Within r²SCAN, dinickel phosphide (Ni$_2$P) (space group I4/mcm, #140) is found to have a V/N of 11.5 Å3/atom. Experiment gives Ni2P (P-62m) a volume of 11.17 Å³/atom (diffraction). CdHg3Zn4Se8 (space group P3m1) (-1.6% biaxial strain in the (10-10) plane) was studied in GGA-PBEsol, where its V/N equals 25.0 Å3/atom. C$_9$H$_5$N (space group P$\bar{1}$, #2) (+1.5% biaxial strain in the (001) plane) was studied in rVV10, where its V/N equals 11.1 Å3/atom. Experiment gives unstrained C9H5N (P-1) a volume of 11.57 Å³/atom (173 K, diffraction). RbAlSe2O8 (space group P-3m1) (at 4 GPa) was studied in GGA-PBEsol, where its V/N equals 14.3 Å3/atom. Within GGA-PBEsol, BeMg$_2$Zn$_2$SeTe$_4$ (space group Cm, #8) is found to have a V/N of 27.6 Å3/atom. Within r²SCAN, Nb$_4$VC$_3$ (space group P6$_3$/mmc, #194) is found to have a V/N of 13.0 Å3/atom. SrSc$_2$HfO$_6$ (space group R$\bar{3}$, #148) was studied in MACE-MPA-0+D3(BJ) (machine-learned potential), where its V/N equals 14.1 Å3/atom. Within HSE06, Cs$_2$AuBi (space group Cmcm, #63) (-1.5% biaxial strain in the (001) plane) is found to have a V/N of 44.7 Å3/atom. Within GGA-PBEsol, CrPd$_6$In (space group P4/mmm, #123) is found to have a V/N of 14.9 Å3/atom. OsRhPtNi (space group Pmmm, #47) (+1.2% biaxial strain in the (010) plane) was studied in r²SCAN, where its V/N equals 13.7 Å3/atom. Within OFR2, Au$_2$CuSnTe$_4$ (space group I$\bar{4}$2m, #121) is found to have a V/N of 29.6 Å3/atom. Within HSE06, Mg$_5$HgS$_4$Se$_2$ (space group P3m1, #156) is found to have a V/N of 24.3 Å3/atom. CoFe$_3$N$_4$ (space group Pc, #7) was studied in GGA-PBEsol, where its V/N equals 9.1 Å3/atom. Within PET-OMat-S (machine-learned potential), CsCrSe$_2$ (space group R$\bar{3}$m, #166) is found to have a V/N of 26.8 Å3/atom. Within r2SCAN+rVV10, Cr$_2$S$_3$Se (space group P3m1, #156) (+0.5% biaxial strain in the (0001) plane) is found to have a V/N of 17.2 Å3/atom. Tl$_2$NiSnTe$_4$ (space group I$\bar{4}$2m, #121) was studied in r²SCAN, where its V/N equals 32.5 Å3/atom. InAl$_3$N$_2$As$_2$ (space group R3m, #160) was studied in GGA-PBEsol, where its V/N equals 17.4 Å3/atom. Ti$_2$PBi (space group P6$_3$/mmc, #194) was studied in PET-MAD-S 1.6 (machine-learned potential), where its V/N equals 18.7 Å3/atom. Within GGA-PBEsol, Sr$_2$Cu$_2$O$_5$ (space group Pbam, #55) is found to have a V/N of 12.1 Å3/atom. ZrGeW$_2$Si$_2$ (space group Amm2, #38) was studied in PET-OMAD-S (machine-learned potential), where its V/N equals 15.4 Å3/atom. Sb$_2$O$_2$Se (space group Immm, #71) (at 0.5 GPa) was studied in GGA-PBEsol, where its V/N equals 20.4 Å3/atom. kesterite CZTSe (+2.25% biaxial strain in the (110) plane) was studied in SG4, where its V/N equals 23.2 Å3/atom. When unstrained Cu2ZnSnSe4 (I-42m) is measured, the volume is 22.93 Å³/atom (diffraction). Pb5SO8 (space group P21/c) (+2% biaxial strain in the (001) plane) was studied in r²SCAN, where its V/N equals 18.4 Å3/atom. Experiment gives unstrained Pb5SO8 (P21/c) a volume of 17.52 Å³/atom (diffraction). Hf$_2$TaPdSi$_4$ (space group Pmm2, #25) was studied in MACE-MPA-0 (machine-learned potential), where its V/N equals 16.2 Å3/atom. Within GGA-PBEsol, TiGa7 (space group Fm-3m) (-0.5% biaxial strain in the (001) plane) is found to have a V/N of 16.5 Å3/atom. Within WC, Ba$_3$BiO (space group Pm$\bar{3}$m, #221) (+2% biaxial strain in the (111) plane) is found to have a V/N of 31.9 Å3/atom. SrMgZnSi$_2$ (space group P4$_2$/mmc, #131) was studied in GGA-PBEsol, where its V/N equals 20.2 Å3/atom. Within MACE-MPA-0 (machine-learned potential), ZrTiTa$_2$V$_4$Ge$_4$ (space group Pmm2, #25) is found to have a V/N of 15.6 Å3/atom. Within HSE06, ScTlSe$_2$O$_8$ (space group P$\bar{3}$m1, #164) is found to have a V/N of 18.1 Å3/atom. palladium metaarsenate (PdAs$_2$O$_6$) (space group P$\bar{3}$1m, #162) (-1% biaxial strain in the (10-10) plane) was studied in PET-MAD-S 1.6 (machine-learned potential), where its V/N equals 10.4 Å3/atom. MoSe2 (space group P21/m) (-2.4% biaxial strain in the (001) plane) was studied in rev-vdW-DF2, where its V/N equals 20.9 Å3/atom. Within GGA-PBEsol, tetragonal Ta2Co2AlBi (space group I-42d, no. 122) is found to have a V/N of 16.8 Å3/atom.